compound & symmetry & system & functional & remark & volume [A^3/atom] & experimental value \\
\hline
TiNiSi$_{4}$ & P4/mmm, #123 & - & LDA & - & 14.1 & - \\
Ga$_{2}$AlAs$_{3}$ & Imm2, #44 & - & PBEsol & - & 23.0 & - \\
cubic lead hafnium oxide & - & - & vdW-DF & - & 14.8 & PbHfO3 (Pbam): volume = 14.10 Å³/atom (100 K, diffraction) \\
Y$_{2}$AsTe$_{2}$S & P$\bar{3}$m1, #164 & - & SevenNet-0 (machine-learned potential) & doubtful: it relaxed to a cell whose proportions differ from the given one's by over 8% & 26.2 & - \\
rock-salt SnSb & Fm-3m & - & revTPSS & - & 28.3 & volume = 28.79 Å³/atom (diffraction) \\
KTiPBr$_{2}$ & P$\bar{6}$m2, #187 & - & PET-MAD-S 1.6 (machine-learned potential) & - & 28.3 & - \\
bixbyite In2O3 & Ia-3 & - & PBEsol & - & 13.1 & volume = 12.94 Å³/atom (diffraction) \\
LiCuIBr & R3m, #160 & - & PET-MAD-S 1.6 (machine-learned potential) & - & 26.3 & - \\
KYCuO$_{3}$ & Imm2, #44 & - & r²SCAN & - & 13.3 & - \\
ordered LiTa$_{0.5}$Nb$_{0.5}$O$_{3}$ & C2, #5 & - & PBE & - & 12.5 & - \\
Cu$_{2}$HgSnS$_{4}$ & I$\bar{4}$2m, #121 & - & PBE & - & 22.0 & - \\
2H-copper aluminum dioxide & - & biaxially strained by +1% in the (0001) plane & PBEsol & - & 10.1 & unstrained CuAlO2 (P63/mmc): volume = 9.99 Å³/atom (diffraction) \\
ordered YNi$_{4}$Ga$_{0.5}$Al$_{0.5}$ & Cmmm, #65 & biaxially strained by +0.5% in the (010) plane & PBEsol & - & 13.7 & - \\
Fe2IrCu5 & I4/mmm & at 8 GPa & PBE & - & 11.9 & - \\
GaScO$_{3}$ & R3c, #161 & uniaxial [11$\bar{2}$0] strain of -0.8% & PBE & - & 11.0 & - \\
LiIrIn$_{2}$ & Fm$\bar{3}$m, #225 & - & PBE & - & 17.5 & volume = 16.88 Å³/atom (diffraction) \\